DFT results

| crystal | functional | theoretical direct band gap [eV] | observed |
|---|---|---|---|
| icosahedral boron arsenide (B6As) | r2SCAN+rVV10 | 2.96 | B6As (R-3m): smallest direct gap = 3.46 eV (film, room-temperature spectroscopic ellipsometry) |